{"formula": "Zn2Cd2S3Se", "sg": "P3m1", "xc": "PET-OMAD-S (machine-learned potential)", "bulk modulus B0 [GPa]": 63}
{"formula": "t-tellurium", "xc": "PBE", "volume [Å^3/atom]": 34.8, "measured": "volume = 33.77 Å³/atom (diffraction)"}
{"formula": "Bi2AuAgK4", "sg": "C2/m", "case": "(100)-plane biaxial strain: +1%", "xc": "HSE06@PBE", "theoretical Eg (direct) [eV]": 1.613}
{"formula": "Ga2InN3", "sg": "C2221", "xc": "RPBE", "remark": "doubtful: it includes the strain energy of another functional's geometry", "configurational energy (I-4m2 ordering taken as zero) [meV atom⁻¹]": -8.742}